1. rhombohedral Hg2Zn2Se3Te [#160]: M06-SX calculated lowest direct bandgap 0.710 eV
2. rhombohedral InAl4As4Sb [#160]: r2SCAN meta-GGA (remark: without LO-TO splitting) ω_max(Γ) 378 cm⁻¹
3. Co8SiGe [P4/m]: HSE06 hybrid DFT atomic volume 11.7 Å³ per atom
4. α-zinc chloride: r2SCAN meta-GGA average κL at room temperature 0.972 W m-1 K-1, lattice thermal conductivity perpendicular to the c axis at room temperature 0.747 W m-1 K-1, lattice thermal conductivity κL along c at room temperature 1.423 W m-1 K-1, isotropic average of the lattice thermal conductivity tensor at room temperature in the absence of isotopic disorder 0.978 W m-1 K-1
5. monoclinic Mn4S3Se [#8]: HSE06 hybrid DFT (remark: not the ground state) max. atomic spin moment ms 4.572 μB
6. tetragonal MgTaCo2 [#123]: HSE06 hybrid DFT (remark: doubtful; without LO-TO splitting) ω_max(Γ) 269 cm⁻¹
7. orthorhombic HfV3C4 [#25]: v2-sregTM density of states within about 0.2 eV of the Fermi energy 0.523 states/eV per atom
8. Sc2S3 [R-3], at 1 GPa: DFT (PBEsol) static relative permittivity 20.6
9. hexagonal scandium monoselenide (ScSe) [#187]: HSE12+SOC atomic volume 20.4 Å³ per atom [measured: ScSe (Fm-3m): volume = 20.09 Å³/atom (diffraction)]
10. Be2Zn3S3Se2 [R3m]: DFT (PBEsol) (remark: doubtful) lattice thermal conductivity κL along c at room temperature 12.07 W m-1 K-1
11. monoclinic TaTiMo2 [#12]: SevenNet-0 (machine-learned potential) formation energy from the elements -0.23 eV atom⁻¹
12. BeZnO2 [I-42d], +0.5% biaxial strain in the (100) plane: HSE06 hybrid DFT calculated energy band gap 4.57 eV
13. Sn2Sb3As3 [Fmm2]: r2SCAN+SOC atomic volume 26.9 Å³ per atom
14. cubic Cd4SnSiO8 [#216]: DFT (PBEsol) B0 149 GPa
15. Heusler FeCo2In [#225]: DFT-LDA net spin moment 1.24 μB per atom
16. rock-salt strontium oxide, (001)-plane biaxial strain: -0.8%: DFT-LDA (remark: without LO-TO splitting) ω_max(Γ) 236 cm⁻¹ [measured: unstrained SrO (Fm-3m): highest zone-centre phonon = 224.2 cm⁻¹ (TO mode)]
17. tetragonal Sc3Ni2Zn [#123], (100)-plane biaxial strain: -1.2%: PET-OMat-S (machine-learned potential) atomic volume 16.6 Å³ per atom
18. PdPtGe [F-43m]: PET-OMat-S (machine-learned potential) formation energy from the elements -0.43 eV atom⁻¹
19. rhombohedral Y2TeH4 [#166], lattice parameters set to La2TeH4 values: HSE06 hybrid DFT calculated energy band gap 1.96 eV
20. tetragonal MgCd2Ir2Ag [#107]: rev-vdW-DF2 density of states within about 0.4 eV of the Fermi energy 0.501 states/eV per atom
21. Hf2Zr2As [P-3m1]: BLYP (remark: without LO-TO splitting) ω_max(Γ) 231 cm⁻¹
22. rhombohedral Ga4AlBN6 [#146]: DFT (PBEsol) vt (polycrystal) 4.775 km s⁻¹, Debye temperature (elastic) 729.0 K
23. tetragonal Zn2AlPN4 [#82]: optB86b-vdW+U directional harmonic mean hole mass ⟨1/mh*⟩⁻¹ 1.218 m0
24. tetragonal HfAgZnIn [#99]: r2SCAN meta-GGA atomic volume 18.5 Å³ per atom
25. TaW6 [R-3m]: r2SCAN+D3(BJ)-ATM calculated energy band gap 0.00 eV
26. tetragonal Co2NiAl [#123], -1% [110] uniaxial strain: DFT (PBEsol) density of states within about 0.2 eV of the Fermi energy 1.212 states/eV per atom, mean carrier speed at the Fermi energy 1.859 10⁵ m/s, spin polarization near the Fermi level -71.75 %, max. atomic spin moment ms 1.300 μB, strain energy Es 0.883 meV atom⁻¹, uniaxial tensile stress (negative in compression) -2.632 GPa
27. cubic LiScNiSn [#216]: DFT (PBEsol) (remark: without LO-TO splitting) ω_max(Γ) 413 cm⁻¹
28. YW2Si2C [P4/mmm]: PBEsol+SOC formation energy from the elements -0.40 eV atom⁻¹
29. Cd2Mg2S3Se [Pmm2]: r2SCAN meta-GGA calculated energy band gap 2.30 eV
30. tetragonal Ti4WRu3 [#123]: DFT (PBEsol) formation energy from the elements -0.56 eV atom⁻¹
31. orthorhombic Zr2Ni2Si [#71]: DFT-LDA density of states within about 0.2 eV of the Fermi energy 0.896 states/eV per atom
32. LaAgAl6 [P4/mmm], on the lattice of SrAgAl6: DFT (PBEsol) resistivity ρ at 300 K 35.7 μΩ·cm